First-principles data

We ran DFT (r2SCAN) on LuO4Ru (space group C2/c) and found that its magnetic moment is 0.00 μ_B/atom. We ran DFT-PBE on CuI3V (space group R-3c) and found that its formation enthalpy is -0.23 eV/atom. We ran DFT (r2SCAN) on AuC2FeN2 (space group R3m) and found that its largest site-resolved magnetic moment is 2.85 μB, its net magnetization is 0.42 T, its modulus of the electron spin polarization P(E_F) is 98 % and its energy change from FM to the most stable non-FM ordering is 19 meV per magnetic atom. We ran DFT (r2SCAN) on KAgAc2Se4 (space group R-3m) and found that its mean atomic volume is 31.1 Å^3/atom. When Cl2ITi (space group P-1) is calculated with r2SCAN+U, the formation enthalpy is -1.57 eV/atom. When Hf3IrOs2 (space group P-3m1) is calculated with DFT (r2SCAN), the ρ is 17.86 g/cm³, the E_compound − E_competing phases is 71 meV atom⁻¹, the E_coh per atom is 7.87 eV/atom and the electronic DOS g(E_F) is 0.48 per eV per atom. We ran r2SCAN+U+rVV10 on H2NiO2 (space group Cm) and found that its mean atomic volume is 7.4 Å^3/atom. In the lab, H2NiO2 (P-3m1) shows a volume of 7.80 Å³/atom (293 K, diffraction). When AgCl6FeRb2 (space group C2/m) is calculated with r2SCAN+rVV10, the largest site-resolved magnetic moment is 3.92 μB, the net magnetization is 0.00 T and the energy change from FM to the most stable non-FM ordering is -55 meV per magnetic atom. We ran r2SCAN+U on CoGaNa2O4 (space group R-3m) and found that its formation enthalpy is -1.82 eV/atom. When Pt2ZrF8 (space group I422) is calculated with DFT (r2SCAN), the mean atomic volume is 13.6 Å^3/atom. We ran DFT (r2SCAN) on GeAs2Te4 (space group R-3m) and found that its ρ is 6.07 g/cm³, its E_compound − E_competing phases is 47 meV atom⁻¹ and its E_coh per atom is 2.65 eV/atom. Experiment gives it a density of 6.26 g/cm³ (trigonal, X-ray density). When ReO3-type CaF6Zr is calculated with DFT (r2SCAN), the ρ is 2.62 g/cm³, the E_compound − E_competing phases is 33 meV atom⁻¹ and the E_coh per atom is 5.74 eV/atom. When MoO3Tl (space group P4mm) is calculated with DFT (r2SCAN), the magnetic moment is 0.00 μ_B/atom. When ScAlSe3 (space group C2/m) is calculated with DFT (r2SCAN), the K_0 is 61 GPa. When Co5Cu2Li2O10 (space group P-3m1) is calculated with DFT (r2SCAN), the mean atomic volume is 9.0 Å^3/atom. We ran r2SCAN+rVV10 on IrMn4Rh4Sb (space group R3m) and found that its magnetic moment is 1.80 μ_B/atom. When B4CeCo4Hf (space group P4/mmm) is calculated with DFT (r2SCAN), the magnetic moment is 0.07 μ_B/atom. When Ga4Ir3PtY2 (space group P-4m2) is calculated with DFT-PBE, the theoretical E_gap is 0.00 eV. When Be2H7La (space group P1) is calculated with hybrid DFT (HSE06), the theoretical E_gap is 3.90 eV. When Cr2V3Se6 (space group P-31m) is calculated with DFT (r2SCAN), the ρ is 5.83 g/cm³, the E_compound − E_competing phases is 45 meV atom⁻¹ and the E_coh per atom is 4.21 eV/atom. We ran r2SCAN+rVV10 on H5NNa2 (space group Cm) and found that its E_exf per unit area is 26.3 meV/Å^2, its ionisation energy of a free-standing layer is 3.86 eV, its isolated-layer net areal moment density m/A is 0 μB per nm², its theoretical difference between the minimum direct gap and the fundamental band gap of the freestanding monolayer is 0.04 eV and its theoretical band gap increase from bulk to freestanding monolayer is -1.12 eV. We ran DFT (r2SCAN) on CdCs2GeTe4 (space group I-42m) and found that its magnetic moment is 0.00 μ_B/atom. When NiHPO4·3H2O (space group P1) is calculated with DFT-PBEsol, the frontier d-band width W is 0.46 eV, the magnitude of the largest tight-binding hopping matrix element of the frontier d bands is 0.082 eV and the frontier d-level spread is 0.01 eV. When NbF4 (space group C2/m) (no spin) is calculated with r2SCAN+rVV10, the theoretical E_gap is 0.00 eV. When B7Nb2Ni6 (space group P-3) is calculated with DFT-PBE, the magnetic moment is 0.00 μ_B/atom. We ran hybrid DFT (HSE06) on Fr2CsTe2 (space group R-3m) and found that its theoretical direct band gap is 2.10 eV. We ran DFT (r2SCAN) on Ba3NiO6Pu (space group R-3c) (remark: the magnetic order is undecided) and found that its magnetic moment is 0.55 μ_B/atom. When P3RbZn4 (space group P4/mmm) is calculated with DFT (r2SCAN), the mean atomic volume is 20.6 Å^3/atom. In the lab, it shows a volume of 20.74 Å³/atom (200 K, diffraction). When Bi3CuSm5 (space group P-62m) is calculated with the free ion's multiplets, the free-ion μ_eff of the f ion at 300 K is 1.6 μB. When Au4Cl7I (space group P1) (start: r²SCAN) is calculated with GW (G0W0 from r2SCAN), the theoretical E_gap is 2.25 eV. We ran r2SCAN+rVV10 on Ta2Te (space group P4/nmm) and found that its mean atomic volume is 21.5 Å^3/atom. We ran DFT-PBE on half-Heusler MnPdSb and found that its ρ is 7.81 g/cm³, its E_compound − E_competing phases is 52 meV atom⁻¹, its E_coh per atom is 3.67 eV/atom and its electronic DOS g(E_F) is 0.31 per eV per atom.